Simulation summary

| Crystal | Symmetry | System | lab value | Functional | Remark | Result |
|---|---|---|---|---|---|---|
| rhenium diboride (ReB$_2$) | P6$_3$/mmc, hexagonal | - | - | DFT-PBEsol | without LO-TO splitting | highest optical phonon frequency at Γ 850 cm⁻¹ |
| MgZrN$_2$ | R$\bar{3}$m, rhombohedral | at 10 GPa | - | DFT-PBEsol | - | lowest optical phonon frequency at Γ (imaginary shown as negative) 195.0 cm⁻¹; average ε$_∞$ 8.968; Tr(κ$_L$)/3 at room temperature 25.77 W m-1 K-1; lattice contribution to the thermal conductivity normal to the c axis at room temperature 29.21 W m-1 K-1; c-axis lattice thermal conductivity at room temperature 18.87 W m-1 K-1; average lattice thermal conductivity of the isotopically pure crystal at room temperature 27.29 W m-1 K-1 |
| Ta$_5$Nb$_3$Pt$_2$ | Amm2, orthorhombic | - | - | PET-MAD-S 1.6 (machine-learned potential) | - | bulk modulus K 161 GPa |
| Zr$_5$Sn$_3$O$_{16}$ | P1, triclinic | - | - | DFT (r2SCAN) | - | crystal density 6.613 g/cm3; mean NN distance 2.078 Å; lattice parameter a 5.094 Å; b-axis lattice constant 5.236 Å; lattice constant c 10.06 Å; mean Zr–neighbor distance (7 nearest neighbors) 2.163 Å |
| La$_3$YLu$_2$Se$_3$S$_3$ | Cm, monoclinic | - | - | DFT (r2SCAN) | - | lowest optical phonon frequency at Γ (imaginary shown as negative) 71.39 cm⁻¹ |
| InMnGaF$_6$ | P312, trigonal | +3% biaxial strain in the (0001) plane | - | PBEsol0 | - | maximum site-projected spin moment 4.479 Bohr magnetons; strain energy 8.845 meV per atom; mean biaxial stress (tension positive) 2.911 GPa |
| Ni$_2$CuAl | I4/mmm, tetragonal | - | - | hybrid DFT (HSE06) | - | lowest optical phonon frequency at Γ (imaginary shown as negative) 195.6 cm⁻¹ |
| β′-MgAg | - | - | volume = 17.64 Å³/atom (diffraction) | DFT (r2SCAN) | - | cell volume per atom 18.0 Å³ per atom |